First-principles data

Calculations on Al4As3Sb [Cm] with DFT-PBEsol (remark: without LO-TO splitting) yield a highest Γ-point phonon frequency of 365 cm-1.
With rigid-ion Morse (force field), we obtain for SnGeO4 [Cmmm] (+3% uniaxial strain along [001], other dimensions held) a lowest Γ-point phonon frequency excluding acoustic modes (imaginary reported as negative) of 113.3 cm-1.
Calculations on Hf₃NbAlSi₃ [Pm, #6] with DFT-PBEsol yield a volumetric mass density of 9.189 g cm⁻³, a mean nearest-neighbour (NN) spacing of 2.554 Å, an a-axis lattice constant of 5.226 Å, a b lattice parameter of 3.751 Å, a lattice constant c of 6.820 Å and a lattice angle β of the conventional cell of 90.62 degrees.
With DFT-r2SCAN, we obtain for Pd4V2Si3 [Amm2] an average volume per atom of 14 A^3/atom.
With MEAM (force field), we obtain for Fe₂Ni₅ [C2/m, #12] ((001) biaxial strain, ε = +3%) an average volume per atom of 12 A^3/atom.
Calculations on MoSiC2 [P3m1] with PET-MAD-S 1.6 (machine-learned potential) yield an average volume per atom of 11 A^3/atom.
With DFT-PBE, we obtain for Sr₂PdO₃ [Immm, #71] an average volume per atom of 16 A^3/atom. As measured, it has a volume of 15.05 Å³/atom (diffraction).
Calculations on Au₂ClBr [R3̄m, #166] with DFT-PBE yield a mean density of states in a window of roughly ±0.2 eV centred on E_F of 0.323 states/eV per atom and an average Fermi velocity of 4.121 10⁵ m/s.
With DFT-PBE, we obtain for TaNbO₅ [Pmn2₁, #31] (+1.5% (010) biaxial strain, out-of-plane dimension fixed) a theoretical minimum direct band gap of 2.655 eV.
Calculations on CdHgSTe [R3m] with Stillinger-Weber (force field) yield an average volume per atom of 29 A^3/atom.
Calculations on Mg₂SnSiO₆ [Cc, #9] with DFT-PBEsol yield a volumetric mass density of 4.206 g cm⁻³, a mean nearest-neighbour (NN) spacing of 1.827 Å, an a-axis lattice constant of 9.864 Å, a b lattice parameter of 9.220 Å, a lattice constant c of 5.236 Å and a lattice angle β of the conventional cell of 104.9 degrees.
With DFT-PBEsol, we obtain for B2 ScRu [Pm3̄m, #221] (uniaxial strain ∥ [110]: -1.5%) a volumetric mass density of 7.654 g cm⁻³, a mean nearest-neighbour (NN) spacing of 2.720 Å, a shortest center-to-vertex distance in the Ru coordination polyhedron of 2.720 Å, a longest Ru–neighbour distance in the first coordination sphere of 2.760 Å and an avg. transverse strain ε_T of 0.529 %. As measured, unstrained ScRu (B2, Pm-3m) has a density of 7.4 g/cm³.